DFT results

mBEEF predicts that cubic ScCdPt4 (F-43m, cubic) has a volume per atom of 16.8 Å³ per atom.
BEEF-vdW predicts that SO2 (Aea2) (at 3 GPa) (remark: without LO-TO splitting) has a highest optical phonon frequency at Γ of 1243 cm^-1. In experiments on SO2 (Aea2) at ambient pressure, the highest zone-centre phonon is 1322 cm⁻¹ (infrared absorption).
DFT-PBEsol predicts that ScGe2NbO8 (I-4) has a calculated minimum vertical band gap of 2.994 eV.
HISS gives rhombohedral Zr2Ti3Ir (R-3m, rhombohedral) a minimum optical phonon frequency ω_min at the Γ point (imaginary modes negative) of 105.6 cm^-1.
DD-r2SCANH gives Ba2Bi2O2Te3 (C2/m) (on the lattice of Ba2Bi2O2Se3) a calculated band gap of 1.76 eV.
MACE-MPA-0 (machine-learned potential) predicts that tetragonal Y2O2Se (I4/mmm, tetragonal) has a highest Gamma-point phonon wavenumber of the calculated cell of 571.1 cm^-1.
DFT-PBEsol predicts that tetragonal Cd5S3Te2 (I-4m2, tetragonal) has an orientationally averaged effective hole mass (harmonic average) of 0.176 m_e, a polycrystalline shear modulus in the Voigt-Reuss-Hill approximation of 15.58 GPa, a Hill Young's modulus EH of 42.50 GPa, a single-crystal elastic constant C11 of 80.95 GPa and a single-crystal elastic constant C12 of 33.12 GPa.
DFT-PBEsol predicts that trigonal Ge3Si (P3m1, trigonal) (remark: without LO-TO splitting) has a highest optical phonon frequency at Γ of 463 cm^-1.
PET-OMat-S (machine-learned potential) predicts that K2SnH6 (Fm-3m) has a volume per atom of 16.2 Å³ per atom.
DFT-PBEsol predicts that orthorhombic HfZr3C4 (Cmmm, orthorhombic) has a formation enthalpy of -0.95 eV/atom.
DFT-PBEsol predicts that orthorhombic Y2S2Se (Immm, orthorhombic) has a static dielectric constant κ of 14.5.
DFT-HSE06 gives cubic MgLa2Ag (Fm-3m, cubic) a formation enthalpy of -0.16 eV/atom.
DFT-r2SCAN gives SrCdF4 (Cmc21) a volume per atom of 15.8 Å³ per atom.
BEEF-vdW gives orthorhombic Hg3STe2 (Imm2, orthorhombic) a volume per atom of 34.6 Å³ per atom.
PET-OMAD-S (machine-learned potential) gives hexagonal Sc3CuIn2Al3 (P-62m, hexagonal) a single-crystal elastic constant C44 of 69.07 GPa, a Poisson's ratio νH in the Hill approximation of 0.259, a polycrystalline P-wave velocity of 5.372 km/s, a transverse acoustic velocity vT in polycrystalline form of 3.064 km/s and a Debye temperature derived from elastic moduli of 381.2 K.
DFT-PBEsol predicts that cubic YCuPdIn (F-43m, cubic) (remark: without LO-TO splitting) has a highest optical phonon frequency at Γ of 182 cm^-1.
DFT (LDA) predicts that tetragonal Nb2Ni (I4/mcm, tetragonal) (remark: doubtful: it includes the strain energy of another functional's geometry) has a formation enthalpy of -0.16 eV/atom.
DFT-r2SCAN gives trigonal InGe2Te3 (P-3m1, trigonal) a near-Fermi-level density of states (DOS, window half-width ≈ 0.2 eV) of 0.319 states/eV per atom, a direction-averaged ωp of 4.169 eV, a basal-plane Drude plasma energy ħω_p of 3.990 eV, a Drude plasma frequency for light polarized along c of 4.506 eV, an orientation-averaged ρλ product of 22.57 10⁻¹⁶ Ω m² and a ρλ perpendicular to the c-axis of 24.47 10⁻¹⁶ Ω m².
PET-OMat-S (machine-learned potential) predicts that monoclinic WTiSi2 (P2_1/m, monoclinic) has a minimum optical phonon frequency ω_min at the Γ point (imaginary modes negative) of 114.7 cm^-1.
DFT-HSE06 predicts that cubic HgPb3Se4 (P-43m, cubic) (remark: doubtful: the gap is so narrow that the bands may be inverted) has an orientationally averaged effective hole mass (harmonic average) of 0.630 m_e.
DFT-r2SCAN predicts that trigonal TiSiC2 (P3m1, trigonal) (at 12 GPa) has a lattice constant a of 3.195 angstrom, a lattice parameter c of 4.970 angstrom, a mass density of 3.777 g cm⁻³, an average nearest-neighbor distance of 1.882 angstrom, a shortest center-to-vertex distance in the C coordination polyhedron of 1.845 angstrom and a first-shell C bond distance (max.) of 2.076 angstrom.
r2SCAN+rVV10 gives monoclinic Ga2InAsS3 (Cm, monoclinic) a calculated band gap of 0.96 eV.
DFT-r2SCAN predicts that LaZnGa (Imm2) has a volume per atom of 22.5 Å³ per atom.
DFT-PBEsol predicts that trigonal Al3PAs2 (P3m1, trigonal) (remark: without LO-TO splitting) has a highest optical phonon frequency at Γ of 427 cm^-1.
mBEEF predicts that zinc-blende SnGe (-0.75% biaxial strain in the (110) plane) has a near-Fermi-level density of states (DOS, window half-width ≈ 0.2 eV) of 0.013 states/eV per atom, an elastic strain energy of 1.548 meV per atom and a mean in-plane stress σ∥ (positive = tensile) of -0.986 GPa.
DFT-PBEsol predicts that hexagonal ZrNiSn (P6_3mc, hexagonal) (remark: doubtful) has an ab-plane electron-phonon resistivity at 300 K of 32.44 uOhm cm, an e-ph resistivity at 300 K (I ∥ c) of 78.56 uOhm cm, an electron-phonon coupling strength λ of 0.105 and an electron MFP at 300 K of 27.81 nm.
DFT-PBEsol predicts that In6PSb5 (C222) has a volume per atom of 32.9 Å³ per atom.
EAM (force field) gives D022 TaAl3 (I4/mmm, tetragonal) (-0.5% biaxial strain in the (100) plane) a minimum optical phonon frequency ω_min at the Γ point (imaginary modes negative) of 113.0 cm^-1.
DFT-PBEsol predicts that trigonal Ge6SiC (P3m1, trigonal) (+1.5% biaxial strain in the (0001) plane) has a minimum optical phonon frequency ω_min at the Γ point (imaginary modes negative) of 50.92 cm^-1.
optB88-vdW gives tetragonal scheelite BiVO4 (I41/a) (-3% biaxial strain in the (110) plane) a volume per atom of 12.9 Å³ per atom. Experiment gives unstrained BiVO4 (Pbcn) a volume of 13.51 Å³/atom (diffraction).
rSCAN gives cubic MgHg3S4 (P-43m, cubic) a volume per atom of 25.1 Å³ per atom.
DFT-r2SCAN predicts that orthorhombic HfSn2 (Cmcm, orthorhombic) has a formation enthalpy of -0.21 eV/atom.